[DFT (PBEsol)] TlBiS2 in R-3m: calculated band-gap energy = 0.2 eV [observed: band gap 0.4 eV]
[r2SCAN+SOC] Mg₂LaCuP₃ (magnesium lanthanum copper phosphide) in #194: calculated band-gap energy = 0.0 eV
[HSE06 hybrid DFT] BaAu2Ni in R-3m: calculated band-gap energy = 0.0 eV
[DFT-LDA] CaLaNS in #160: calculated band-gap energy = 1.7 eV
[DD-RSH-CAM] Sr₂MgTeO₆ in #12: calculated band-gap energy = 6.4 eV
[r2SCAN meta-GGA] Pb₃ZnS₄ (lead zinc sulfide) in #123, keeping the Pb₃SnS₄ lattice: calculated band-gap energy = 0.8 eV
[vdW-DF] HfV₂S₄Se₂ in #164: calculated band-gap energy = 0.0 eV
[DFT-LDA] Cd₂Mg₂SeTe₃ in #156: calculated band-gap energy = 1.0 eV
[DD-r2SCANH] A-type Y2O3 in P-3m1, +2.4% biaxial strain in the (0001) plane, other dimensions held: calculated band-gap energy = 6.6 eV [observed: unstrained Y2O3 (Ia-3): optical gap 5.61 eV (polycrystal, Tauc analysis of the UV absorption edge)]
[vdW-DF3-opt2] CaAl2S4 in R-3m: calculated band-gap energy = 1.6 eV [observed: CaAl2S4 (Fddd): band gap 4.63 eV (single crystal, 300 K, optical energy gap)]
[HSE06 hybrid DFT] ordered Ge₀.₂₅Si₀.₇₅ in #164: calculated band-gap energy = 0.9 eV
[DD-PBE0] Na3LiH4Se4 in P1: calculated band-gap energy = 5.0 eV
[HSE06 hybrid DFT] RbNaAg₂Te₂ (rubidium sodium silver telluride) in #164: calculated band-gap energy = 1.3 eV
[DD-r2SCANH] SnCl₄ (tin chloride) in #215: calculated band-gap energy = 7.1 eV
[HSE06 hybrid DFT] CsAg₂RhF₆ (cesium silver rhodium fluoride) in #148, -0.8% [112̄0] uniaxial strain: calculated band-gap energy = 3.9 eV
[DD-RSH-CAM] YVS4 in P-1: calculated band-gap energy = 3.1 eV